Calculated properties

crystal & space group & system & method & remark & result & experiment \\
\hline
B6PAs3Sb2 & P3m1 & - & r2SCAN & - & calculated largest spacing between adjacent energy levels near the Fermi level 0.557 eV; calculated ε(lowest unoccupied) − ε(highest occupied) 0.557 eV & - \\
Pb$_{8}$S$_{7}$Se & Cmmm, No. 65 & neutral selenium antisite on the sulfur site ($\mathrm{Se_{S}}$) (site 3 of 3), 32-atom supercell & HSE06 & - & calculated largest spacing between adjacent energy levels near the Fermi level 0.624 eV; calculated ε(lowest unoccupied) − ε(highest occupied) 0.624 eV & - \\
β-SeO$_{2}$ & Pmc2$_{1}$, No. 26 & iron replacing selenium ($\mathrm{Fe_{Se}}$) (site 1 of 2), 25% Fe-doped & HSE06 & - & calculated largest spacing between adjacent energy levels near the Fermi level 1.940 eV; calculated ε(lowest unoccupied) − ε(highest occupied) 1.940 eV; total spin moment m$_{s}$ of the cell 4 μ_B; maximum local spin moment 3.235 μ_B & - \\
Mg$_{2}$Li$_{4}$SiGe & Cmm2, No. 35 & neutral interstitial fluorine atom ($\mathrm{F_{i}}$), 32-atom supercell & HSE06 & - & calculated largest spacing between adjacent energy levels near the Fermi level 0.241 eV; calculated ε(lowest unoccupied) − ε(highest occupied) 0.000 eV & - \\
WO$_{2}$F$_{2}$ & - & niobium replacing tungsten ($\mathrm{Nb_{W}}$) in a sheet, 25% Nb-doped & HISS & doubtful & calculated largest spacing between adjacent energy levels near the Fermi level 2.577 eV & - \\
β-CaB$_{2}$H$_{8}$ & P4$_{2}$/m, No. 84 & - & DD-RSH-CAM & - & calculated largest spacing between adjacent energy levels near the Fermi level 8.556 eV; calculated ε(lowest unoccupied) − ε(highest occupied) 8.556 eV & - \\
AlGa$_{2}$PAs$_{2}$ & C2, No. 5 & silicon replacing aluminum ($\mathrm{Si_{Al}}$), 1 out of 6 & HSE06 & - & calculated largest spacing between adjacent energy levels near the Fermi level 1.785 eV; calculated ε(lowest unoccupied) − ε(highest occupied) 0.000 eV & - \\
gamma-Y$_{2}$Si$_{2}$O$_{7}$ & - & - & AM05 & - & calculated largest spacing between adjacent energy levels near the Fermi level 5.113 eV; calculated ε(lowest unoccupied) − ε(highest occupied) 5.113 eV & - \\
RbSbTe$_{2}$ & R$\bar{3}$m, No. 166 & - & TPSSh & - & calculated largest spacing between adjacent energy levels near the Fermi level 1.267 eV; calculated ε(lowest unoccupied) − ε(highest occupied) 1.267 eV & - \\
O1-NiO$_{2}$ & P$\bar{3}$m1, No. 164 & - & HSE12s & - & calculated largest spacing between adjacent energy levels near the Fermi level 2.837 eV; calculated ε(lowest unoccupied) − ε(highest occupied) 2.837 eV & - \\
Sn5S8Se2 & P-3m1 & - & rVV10 & - & calculated largest spacing between adjacent energy levels near the Fermi level 0.643 eV; calculated ε(lowest unoccupied) − ε(highest occupied) 0.643 eV & SnS1.6Se0.4 (alloy, P-3m1): optical gap 1.9 eV (300 K, piezoreflectance) \\
Cd4Hg3Te7 & Imm2 & neutral Cd vacancy (site 3 of 4), 28-atom cell & HSE06 & - & calculated largest spacing between adjacent energy levels near the Fermi level 0.704 eV; calculated ε(lowest unoccupied) − ε(highest occupied) 0.000 eV & - \\
Hf3ZrS2Se6 & P1 & neutral Se vacancy (site 4 of 4), 36-atom cell & HSE06+D3(BJ) & - & calculated largest spacing between adjacent energy levels near the Fermi level 1.457 eV; calculated ε(lowest unoccupied) − ε(highest occupied) 0.000 eV & - \\
delafossite AlCuO$_{2}$ & R$\bar{3}$m, No. 166 & tungsten replacing copper ($\mathrm{W_{Cu}}$), 1 out of 16 & HSE06 & doubtful & calculated largest spacing between adjacent energy levels near the Fermi level 1.417 eV & - \\
NbVO5 & C2 & neutral V-on-Nb antisite, 28-atom cell & HSE06 & - & calculated largest spacing between adjacent energy levels near the Fermi level 2.792 eV; calculated ε(lowest unoccupied) − ε(highest occupied) 2.792 eV & - \\
Fe$_{2}$P$_{2}$O$_{7}$ & C2/m, No. 12 & germanium replacing phosphorus ($\mathrm{Ge_{P}}$), 1 out of 6 & HISS & doubtful: the cells may differ in a second way, such as a distortion that only some of them made, so their differences needn't come from the stated change & calculated largest spacing between adjacent energy levels near the Fermi level 2.834 eV; calculated ε(lowest unoccupied) − ε(highest occupied) 0.399 eV & - \\
monoclinic W$_{2}$LuKO$_{8}$ & - & - & HSE06 & - & calculated largest spacing between adjacent energy levels near the Fermi level 5.057 eV; calculated ε(lowest unoccupied) − ε(highest occupied) 5.057 eV & - \\
CdC4N2H4Cl2 & C2/m & - & evGW0@PBEsol & - & calculated largest spacing between adjacent energy levels near the Fermi level 5.391 eV; calculated ε(lowest unoccupied) − ε(highest occupied) 5.391 eV & - \\
Sn$_{3}$Ge$_{7}$Si$_{6}$ & Cm, No. 8 & neutral silicon antisite on the germanium site ($\mathrm{Si_{Ge}}$) (site 1 of 7), 48-atom supercell & B3LYP & - & calculated largest spacing between adjacent energy levels near the Fermi level 0.446 eV; calculated ε(lowest unoccupied) − ε(highest occupied) 0.446 eV & - \\
Cd2HgZn3S6 & P3m1 & neutral Cd vacancy (site 1 of 2), 36-atom cell & r²SCAN+D4 & doubtful & calculated largest spacing between adjacent energy levels near the Fermi level 1.117 eV & - \\
RbHS & Cmcm, No. 63 & neutral rubidium vacancy defect ($\mathrm{Vac_{Rb}}$), 24-atom supercell & optB88-vdW & doubtful: the moment doesn't fit the electron count, so bands are partly filled on this k-mesh & calculated largest spacing between adjacent energy levels near the Fermi level 3.145 eV; calculated ε(lowest unoccupied) − ε(highest occupied) 0.000 eV & - \\
Nb$_{2}$Mg$_{2}$O$_{7}$ & P$\bar{1}$, No. 2 & - & DD-RSH-CAM & - & calculated largest spacing between adjacent energy levels near the Fermi level 6.803 eV; calculated ε(lowest unoccupied) − ε(highest occupied) 6.803 eV & - \\
Na3POS3 & Cmc21 & neutral H interstitial, 32-atom cell & revPBE0 & doubtful & calculated largest spacing between adjacent energy levels near the Fermi level 2.221 eV & - \\
CdAg$_{2}$GeS$_{4}$ & Pmn2$_{1}$, No. 31 & beryllium replacing germanium ($\mathrm{Be_{Ge}}$), 1 out of 4 & r2SCAN & doubtful: the moment doesn't fit the electron count, so bands are partly filled on this k-mesh & calculated largest spacing between adjacent energy levels near the Fermi level 1.093 eV; calculated ε(lowest unoccupied) − ε(highest occupied) 0.000 eV & undoped CdAg2GeS4 (Pna21): band gap 2.32 eV (UV/vis/NIR diffuse reflectance) \\